DFT results

Cd₅Cu (Cmmm, no. 65), at 8 GPa by r²SCAN -> lattice constant a 4.154 Å, lattice constant b 12.37 Å, lattice constant c 4.165 Å, density 9.710 g/cm³, mean distance to the nearest neighbour 2.874 Å, shortest distance from Cu to its first shell of neighbours 2.876 Å
Sn₅SSe₃Te (I4mm, no. 107), at 0.5 GPa by r²SCAN -> lattice constant a 4.275 Å, lattice constant c 30.62 Å, density 5.878 g/cm³, mean distance to the nearest neighbour 2.824 Å, shortest distance from Sn to its first shell of neighbours 2.673 Å, longest distance from Sn to its first shell of neighbours 3.608 Å
Mg₄MnCd₃S₄Te₄ (Cm, no. 8), +3% uniaxial strain along [010] by r²SCAN -> lattice constant a 13.93 Å, lattice constant b 8.959 Å, lattice constant c 10.10 Å, density 4.094 g/cm³, mean distance to the nearest neighbour 2.563 Å, shortest distance from Mg to its first shell of neighbours 2.439 Å
FePd4Ni4 (I4/mmm), +1.5% biaxial strain in the (110) plane by r²SCAN -> lattice constant a 7.966 Å, lattice constant c 3.687 Å, density 10.17 g/cm³, mean distance to the nearest neighbour 2.556 Å, shortest distance from Ni to its first shell of neighbours 2.477 Å, longest distance from Ni to its first shell of neighbours 2.744 Å
Fe₂CoAl₂Ga₂ (Fmmm, no. 69), -3% biaxial strain in the (001) plane by r²SCAN -> lattice constant a 5.517 Å, lattice constant b 7.675 Å, lattice constant c 8.094 Å, density 7.054 g/cm³, mean distance to the nearest neighbour 2.363 Å, shortest distance from Fe to its first shell of neighbours 2.363 Å
La4IrSeS2 (P2/m) by PBEsol -> lattice constant a 7.227 Å, lattice constant b 4.128 Å, lattice constant c 7.313 Å, density 7.183 g/cm³, mean distance to the nearest neighbour 2.918 Å, β of the conventional cell 109.2 °
La₃Rh₄Ge₄ (Immm, no. 71) by r²SCAN -> lattice constant a 4.192 Å, lattice constant b 4.245 Å, lattice constant c 25.35 Å, density 8.237 g/cm³, mean distance to the nearest neighbour 2.672 Å; vs measured: a = 4.175, b = 4.241, c = 25.234 Å (X-ray diffraction, on the paper's own axes), density 8.32 g/cm³ (U3Ni4Si4 type)
PtTa₂S₄Se₂ (C2/m, no. 12), at 1.5 GPa by r2SCAN+D3(BJ) -> lattice constant a 11.90 Å, lattice constant b 3.289 Å, lattice constant c 9.847 Å, density 7.961 g/cm³, mean distance to the nearest neighbour 2.417 Å, shortest distance from Ta to its first shell of neighbours 2.469 Å
PdGeS2Se (C2/m), +0.75% biaxial strain in the (010) plane by r2SCAN+rVV10 -> lattice constant a 14.43 Å, lattice constant b 3.497 Å, lattice constant c 9.433 Å, density 4.714 g/cm³, mean distance to the nearest neighbour 2.286 Å, shortest distance from Se to its first shell of neighbours 2.381 Å
MnNi2 (C2/m), +1.5% uniaxial strain along [010] by r²SCAN -> lattice constant a 4.287 Å, lattice constant b 7.787 Å, lattice constant c 2.551 Å, density 8.321 g/cm³, mean distance to the nearest neighbour 2.492 Å, shortest distance from Mn to its first shell of neighbours 2.521 Å
K6TiV2F18 (P-3m1) by PBE+U -> lattice constant a 10.77 Å, lattice constant c 4.903 Å
titanium disulfide (TiS₂) (R3̄m, no. 166), at 4 GPa by r2SCAN+D3(BJ) -> lattice constant a 3.348 Å, lattice constant c 17.65 Å, density 3.257 g/cm³, mean distance to the nearest neighbour 2.392 Å, shortest distance from Ti to its first shell of neighbours 2.392 Å, longest distance from Ti to its first shell of neighbours 2.392 Å; vs measured: TiS2 (P-3m1) at ambient pressure: density 3.22 g/cm³ (approximate)